Lu2HfS5 (Cmcm); DFT (r2SCAN); net spin moment: 0.0 μB/atom
AsKO₇P₂ (P2₁/c); hybrid DFT (HSE06); calculated VBM–CBM gap: 6.7 eV
CrO₄V₂ (Imma); r²SCAN+U; highest magnetic moment on any atom: 2.43 μB; μ0M: 0.00 T; E(lowest non-FM order) − E(FM): -62 meV per magnetic atom
CrO₄W (P1̄); hybrid DFT (HSE06); net spin moment: 0.0 μB/atom
F₆NOP (P1); HSE06+D3; calculated minimum direct band gap: 4.77 eV; volumetric mass density: 2.61 g/cm^3; signed distance to the hull of all other phases (positive above): -46 meV atom⁻¹
RbSb₂Zn₂ (I4/mmm), (105) facet; DFT (r2SCAN); γ_surf: 0.3 J/m²
BiFe₂GdO₆ (R3); hybrid DFT (HSE06); calculated minimum direct band gap: 3.34 eV; calculated band gap in the presence of spin-orbit coupling: 3.06 eV [expt.: BiFe2GdO6 (alloy, Pnma): band gap = 1.8 eV (UV-vis absorption)]
As₆Be₂Zn₇ (P2₁); DFT (r2SCAN); cell volume per atom: 18 Å³/atom
As₄SeTe₃W₂ (Pm); r²SCAN+rVV10; volumetric mass density: 7.53 g/cm^3; signed distance to the hull of all other phases (positive above): 31 meV atom⁻¹; cohesive energy: 4.04 eV/atom
Nb₁₇O₁₆Tc₈V₆ (P4/mmm); r²SCAN, with independent particles; extinction coefficient k of the film at 365 nm: 3.20; n_film(365 nm): 2.84
InNdO₃ (P6₃cm); DD-r²SCANH (remark: 4f levels left out); calculated VBM–CBM gap: 4.5 eV [expt.: InNdO3 (Pnma): optical gap = 4.13 eV (powder, diffuse reflectance)]
beta-O₅V₂; r²SCAN+rVV10; minimum optical vibrational frequency: 100 cm⁻¹; frequency of the highest optical mode at the Γ point (LO–TO splitting included): 1123 cm⁻¹
CuZnAuSiTe4 (I-4), temperature: 600, bands: hse06, carriers: holes, doping: 19; AMSET without the carriers' screening of phonons (r²SCAN's bands fitted to HSE06's, with spin-orbit coupling); μh (AMSET, 600 K): 92 cm²/Vs; hole drift mobility along the second-best axis at T = 600 K from AMSET: 86 cm²/Vs; POP share of the total hole scattering rate at 600 K (pure crystal): 91 %; Fröhlich scattering rate for holes in the pristine material at 600 K: 39.3 per ps; μh (p = 10¹⁹ cm⁻³, 600 K, AMSET): 68 cm²/Vs; AMSET electrical conductivity at 600 K for a hole concentration of 10¹⁹ cm⁻³: 108 S/cm
C₂N₄Si₅ (Cmc2₁); hybrid DFT (HSE06); calculated minimum direct band gap: 3.34 eV; volumetric mass density: 3.17 g/cm^3; signed distance to the hull of all other phases (positive above): 97 meV atom⁻¹
Mo₄Se₈SnTc₂ (P1̄); r²SCAN+rVV10; net spin moment: 0.0 μB/atom
Cu₂MoO₄ (C2/c); r²SCAN+U; formation energy per atom: -1.3 eV/atom
Ba₄Bi₂Te (I4̄2d), temperature: 300; r²SCAN+rVV10; phonon thermal conductivity κph in the direction where it is highest, from the Boltzmann equation with r2SCAN at 300 K: 1.04 W/mK; r2SCAN-BTE orientationally averaged lattice thermal conductivity at 300 K in the isotopically pure limit: 1.00 W/mK; fractional four-phonon contribution to the inverse lifetime of heat-carrying phonons at 300 K from Boltzmann transport theory at the r2SCAN level: 11.7 %; cutoff MFP giving half of the total lattice thermal conductivity at 300 K by the BTE with the r2SCAN meta-GGA: 11.7 nm; lattice thermal conductivity along the a axis at 300 K from the Boltzmann transport equation with r2SCAN: 0.98 W/mK; κph(300 K) parallel to b from the Peierls–Boltzmann equation at the r²SCAN level: 0.98 W/mK
MoReSi₂ (P2₁); DFT (r2SCAN); cell volume per atom: 14 Å³/atom
ordered InAs₀.₅P₀.₅ (P4̄m2); r²SCAN+rVV10; volumetric mass density: 5.20 g/cm^3; signed distance to the hull of all other phases (positive above): 5 meV atom⁻¹; cohesive energy: 3.33 eV/atom
C₄LaSr (I4₁/amd); DFT (r2SCAN); cell volume per atom: 18 Å³/atom
Mo₃S₆Se₂W (P6̄m2); HSE06+D3; calculated minimum direct band gap: 1.35 eV; calculated band gap in the presence of spin-orbit coupling: 1.06 eV; volumetric mass density: 6.62 g/cm^3; signed distance to the hull of all other phases (positive above): 26 meV atom⁻¹
ordered Cd₀.₅Zn₀.₅Se (P3m1), carriers: electrons; a model fitted to full electron-phonon transport (PBEsol, on bands fitted to HSE06's); optimal orientation-averaged n-type S²σ from a model fitted to full e-ph matrix elements: 5.9 μW/(cm K²)
VB4 (Pnnm); r²SCAN, for the best-conducting or the mean polarisation (remark: above a zero of ε1 at 1.49 eV that is too damped to count); lowest plasmon energy for the most conductive or the average polarisation: 9.29 eV
AlO₃Sc (C2/m); r²SCAN+rVV10; volumetric mass density: 3.57 g/cm^3; signed distance to the hull of all other phases (positive above): 40 meV atom⁻¹; cohesive energy: 6.90 eV/atom [expt.: AlO3Sc (perovskite, Pnma): density = 4.28 g/cm³]
Al₂IrRe₂ (I4/mmm), gap: HSE06; PBEsol, with independent particles; film thickness required to reach an optical density of 3 at 193 nm: 46 nm; n_film(193 nm): 1.93; extinction coefficient k of the film at 193 nm: 2.30
ordered In₀.₂₅Ga₀.₇₅S (P3m1); r²SCAN+rVV10; formation energy per atom: -0.7 eV/atom
Ga₂OY₆ (P2₁/c); DFT (r2SCAN); shear modulus G: 36 GPa; Young modulus: 91 GPa
ordered MgTe₀.₅Se₀.₅ (P6₃/mmc); r²SCAN+rVV10; B0: 59 GPa
B₈ScV₃ (P6/mmm), (112̄8) facet; DFT (r2SCAN); γ_surf: 2.7 J/m²
Cu₂MgS₂Se₂Si (C2); DFT (r2SCAN); formation energy per atom: -0.7 eV/atom
Ba₂NiO₆W (Fm3̄m), (111) facet; r²SCAN+U (remark: may be polar); γ_surf: 1.7 J/m²
CuSi2BS6 (I-42d); DFT (r2SCAN); shear modulus G: 41 GPa; Young modulus: 101 GPa